DFT-r2SCAN gives AlZrCN in P4/mmm a density of states within about 0.2 eV of the Fermi level of 0.225 states/eV per atom.

DFT-PBEsol gives Ge5Si2C3 in Cm (at 4 GPa) a density of states within about 0.2 eV of the Fermi level of 0.280 states/eV per atom.

DFT-r2SCAN predicts that CaSn in Cmcm has a density of states within about 0.2 eV of the Fermi level of 0.416 states/eV per atom and a melting point of 1318 K. Experiment gives CaSn (Cmcm) a melting point of 987 °C (incongruent).

DFT-PBEsol predicts that Sc3Mn3Sn2 in P-6m2 has a density of states within about 0.2 eV of the Fermi level of 0.837 states/eV per atom, a spin polarisation near the Fermi level of -35.23 % and a largest spin moment on one atom of 3.237 μB.

DFT-r2SCAN predicts that RuFe in Pm-3m has a density of states within about 0.2 eV of the Fermi level of 1.072 states/eV per atom, a mean Fermi velocity of 3.121 10⁵ m/s, a spin polarisation near the Fermi level of 69.63 % and a largest spin moment on one atom of 3.191 μB.

r2SCAN+SOC gives R8 Sn a density of states within about 0.2 eV of the Fermi level of 0.155 states/eV per atom.

DFT-PBEsol predicts that FeCoPtNi in Pmm2 (-1.6% uniaxial strain along [010]) has a density of states within about 0.2 eV of the Fermi level of 1.025 states/eV per atom, a mean Fermi velocity of 2.774 10⁵ m/s, a spin polarisation near the Fermi level of -59.27 %, a largest spin moment on one atom of 2.742 μB, an energy relative to the unstrained cell of 1.082 meV/atom and a uniaxial stress, positive in tension of -1.694 GPa.

DFT-PBE gives LaIr2Si2 in P4/nmm (-1% uniaxial strain along [001]) (remark: doubtful) a density of states within about 0.2 eV of the Fermi level of 0.591 states/eV per atom.

LAK predicts that Ti2WN3 in Immm has a density of states within about 0.2 eV of the Fermi level of 0.416 states/eV per atom.

DFT-PBE predicts that CuSiSb2 in P4/mmm (at 4 GPa) has a density of states within about 0.2 eV of the Fermi level of 0.481 states/eV per atom.

WC predicts that MoSi2-type Ti2Zn in I4/mmm has a density of states within about 0.2 eV of the Fermi level of 0.981 states/eV per atom and a mean Fermi velocity of 2.753 10⁵ m/s.

LAK predicts that Ba2Ag2CSe in P-6m2 (remark: doubtful) has a density of states within about 0.2 eV of the Fermi level of 0.046 states/eV per atom.

DFT-PBEsol predicts that Fe3Co3Ga2C in P4mm (-1% biaxial strain in the (001) plane) has a density of states within about 0.2 eV of the Fermi level of 0.720 states/eV per atom, a spin polarisation near the Fermi level of -64.10 % and a largest spin moment on one atom of 2.437 μB.

vdW-DF predicts that LiPt2 in Fd-3m (remark: doubtful) has a density of states within about 0.2 eV of the Fermi level of 0.393 states/eV per atom.

DFT-PBE gives TiVC2 in R-3m (+2% biaxial strain in the (11-20) plane, other dimensions held) a density of states within about 0.2 eV of the Fermi level of 0.453 states/eV per atom, a mean Fermi velocity of 3.817 10⁵ m/s, an energy relative to the unstrained cell of 15.45 meV/atom and a mean in-plane stress, positive in tension of 12.48 GPa.

PBE+D3(BJ) gives GeSSe in P3m1 (+1% uniaxial strain along [11-20]) a density of states within about 0.2 eV of the Fermi level of 0.211 states/eV per atom, an energy relative to the unstrained cell of 0.573 meV/atom and a uniaxial stress, positive in tension of 0.914 GPa.

DFT-PBEsol gives hexagonal NiTe (+1% biaxial strain in the (0001) plane) a density of states within about 0.2 eV of the Fermi level of 0.614 states/eV per atom, a mean Fermi velocity of 4.867 10⁵ m/s, an energy relative to the unstrained cell of 2.295 meV/atom and a mean in-plane stress, positive in tension of 1.992 GPa.

DFT-PBEsol predicts that Pt2Si in P6_3/mmc (on the lattice of Ni2Si) has a density of states within about 0.2 eV of the Fermi level of 0.346 states/eV per atom.

PW91 predicts that MoMn in Cmmm (+1% uniaxial strain along [100]) has a density of states within about 0.2 eV of the Fermi level of 0.973 states/eV per atom, a mean Fermi velocity of 4.377 10⁵ m/s, a spin polarisation near the Fermi level of 37.35 % and a largest spin moment on one atom of 1.565 μB.

DFT (LDA) gives Nb2WMo3 in Cmm2 (-1% biaxial strain in the (001) plane) a density of states within about 0.2 eV of the Fermi level of 0.517 states/eV per atom.

AM05 gives Ru5Ir in R32 (-3% uniaxial strain along [11-20]) a density of states within about 0.2 eV of the Fermi level of 0.828 states/eV per atom.

DFT-PBEsol predicts that NbSnO4 in Cmmm (at 3 GPa) has a density of states within about 0.2 eV of the Fermi level of 0.262 states/eV per atom.

revPBE predicts that Rh2AuAg in P2/m has a density of states within about 0.2 eV of the Fermi level of 1.519 states/eV per atom and a mean Fermi velocity of 2.918 10⁵ m/s.

DFT-PBE gives Mn3Co3Pt2 in P4mm (remark: not the ground state; doubtful) a density of states within about 0.2 eV of the Fermi level of 0.874 states/eV per atom.

DFT-PBEsol gives an ultrathin sheet of HfSeTe (+1.2% biaxial strain in its plane) a density of states within about 0.2 eV of the Fermi level of 0.198 states/eV per atom, an energy relative to the unstrained cell of 1.705 meV/atom and a mean in-plane stress, positive in tension of 0.714 N/m.

DFT-PBE predicts that A15 Ti3Ir in Pm-3n (-0.8% uniaxial strain along [111]) has a density of states within about 0.2 eV of the Fermi level of 1.364 states/eV per atom, an energy relative to the unstrained cell of -0.363 meV/atom and a uniaxial stress, positive in tension of 0.452 GPa.

AM05 predicts that Mg2GeCoO4 in R3m has a density of states within about 0.2 eV of the Fermi level of 0.466 states/eV per atom, a spin polarisation near the Fermi level of -99.99 % and a largest spin moment on one atom of 2.498 μB.

rev-vdW-DF2 gives NbSnS4 in P-3m1 (on the lattice of TiSnS4) a density of states within about 0.2 eV of the Fermi level of 0.393 states/eV per atom.

DFT-PBE gives AgCuSe in P4/nmm (+1.5% uniaxial strain along [110]) (remark: doubtful) a density of states within about 0.2 eV of the Fermi level of 0.091 states/eV per atom.

DFT (LDA) predicts that Co in Fm-3m has a density of states within about 0.2 eV of the Fermi level of 1.197 states/eV per atom, a mean Fermi velocity of 3.590 10⁵ m/s, a spin polarisation near the Fermi level of -67.20 % and a largest spin moment on one atom of 1.618 μB. In the lab, Co (cubic close-packed (fcc), nanocrystalline, Fm-3m) shows an ordered moment of 1.8 μB (film, 21.6 nm, for Co, 300 K, SQUID magnetometry).

DFT-PBE predicts that NaAlSi in P4/nmm (-0.5% biaxial strain in the (110) plane) has a density of states within about 0.2 eV of the Fermi level of 0.136 states/eV per atom, an energy relative to the unstrained cell of 0.328 meV/atom and a mean in-plane stress, positive in tension of -0.354 GPa.

DFT-r2SCAN gives TiWAlC in P-6m2 (at 8 GPa) a density of states within about 0.2 eV of the Fermi level of 0.521 states/eV per atom.